Computed values

Crystal  Symmetry  System  Method  Remark  Result  experimental value
CsAlS2  C2/c  -  GLLB-SC  -  CBM effective mass 0.38 m0  -
orthorhombic SrCuZnAs2  F222  F222 order  PET-OMAD-S (machine-learned potential)  -  bulk modulus 62 GPa  -
cubic MoGaF6  Fm-3m  -  MACE-MPA-0 (machine-learned potential)  without LO-TO splitting  highest-frequency Γ mode without LO–TO splitting 645 cm-1  -
Ni3In2Se2  R-3m  +2% biaxial strain in the (0001) plane, other dimensions held  DFT (PBEsol)  -  DOS within ~0.2 eV of E_F 0.567 states/eV per atom; strain energy per atom 7.454 meV per atom; average in-plane stress (tensile positive) 3.506 GPa  -
KLaO2  P63/mmc  -  SevenNet-l3i5 (machine-learned potential)  -  C44 16.69 GPa; Poisson's ratio (Voigt–Reuss–Hill average) 0.300; longitudinal sound velocity v_l (polycrystalline) 4.872 km/s; isotropic aggregate V_S 2.605 km/s; θ_D from elastic constants 324.5 K  -
rhombohedral Se  R-3m  at 2 GPa  HSE06+D3(BJ)  -  volume per atom 23 Å³/atom  Se (P21/c) at ambient pressure: volume 30.28 Å³/atom (diffraction)
monoclinic CaO6I2  C2/c  -  r2SCAN meta-GGA  doubtful  formation energy per atom -1.1 eV/atom  CaO6I2 (P21/c): formation enthalpy -1002.5 kJ/mol (single crystal, 298 K)
trigonal Mg3Hg3Se2Te4  P3m1  -  HSE06 hybrid DFT  -  theoretical VBM–CBM gap 0.8 eV  -
monoclinic CdHfNbC  P2/m  -  r2SCAN meta-GGA  -  average distance from the Cd site to its 12 nearest neighbors 3.158 Å  -
monoclinic Pb2ScNbO6  C2/m  -  MACE-MPA-0 (machine-learned potential)  -  volume per atom 14 Å³/atom  -
tetragonal Mg3Cd2ZnTe6  P-4m2  -  BEEF-vdW  -  orientationally averaged effective hole mass (harmonic average) 0.312 m0  -
In4SiS3  Pmmm  -  r2SCAN meta-GGA  -  volume per atom 22 Å³/atom  -
tetragonal MnN  I4/mmm  -  PBEsol+SOC  -  DOS within ~0.4 eV of E_F 0.548 states/eV per atom; largest local spin magnetic moment μ_spin 2.897 μB; magnitude of the largest atomic orbital magnetic moment 0.004 μB  MnN (theta-MnN, tetragonally distorted NaCl type, I4/mmm): ordered moment 3.3 μB (for Mn, 300 K, neutron powder diffraction)
monoclinic PbAg2GeS3Se  P21  -  TPSS  doubtful: it includes the strain energy of another functional's geometry  formation energy per atom -0.3 eV/atom  -
hexagonal Hf3Zr3PdSb2  P-62m  -  PBEsol+DMFT  -  largest local d moment surviving at long times in the paramagnet 0.012 μB; largest instantaneous d-shell magnetic moment 0.897 μB; mass enhancement factor 1.002  -
rhombohedral MoSi4C5  R3m  -0.5% biaxial strain in the (0001) plane  GFN1-xTB (tight binding)  -  DOS within ~0.2 eV of E_F 0.160 states/eV per atom  -
orthorhombic BaPdSb2  Cmcm  -  TM  doubtful  DOS within ~0.2 eV of E_F 0.319 states/eV per atom  -
triclinic C10H8Br2F2N2Pd  P-1  -  rVV10  without LO-TO splitting  highest-frequency Γ mode without LO–TO splitting 3136 cm-1  -
orthorhombic CSe2  Pna21  -  HSE06 hybrid DFT  doubtful: it includes the strain energy of another functional's geometry  formation energy per atom 0.7 eV/atom  -
trigonal Ti3Re8Al  P3m1  +3% biaxial strain in the (0001) plane, other dimensions held  SOGGA  doubtful: the average over energy may be far from the value at the Fermi level itself, and can even change the other way  DOS within ~0.4 eV of E_F 0.870 states/eV per atom  -
cinnabar CdTe  -  +3.6% shear strain between [11-20] and [0001]  DFT (PBEsol)  doubtful: the gap is so narrow that the bands may be crossed or inverted  theoretical VBM–CBM gap 0.1 eV  unstrained CdTe (cubic, F-43m): band gap 1.45 eV
monoclinic Zr8Co6PdPt  P2/m  -  DFT (PBEsol)  doubtful  magnetic moment 0.1 μB per atom  -
MAX-phase Mo2GaC  -  -  DFT (PBEsol)  -  DOS within ~0.2 eV of E_F 0.553 states/eV per atom  -
trigonal Mg3Cd2ZnO6  P3m1  -  HSE06 hybrid DFT  -  theoretical VBM–CBM gap 1.5 eV  -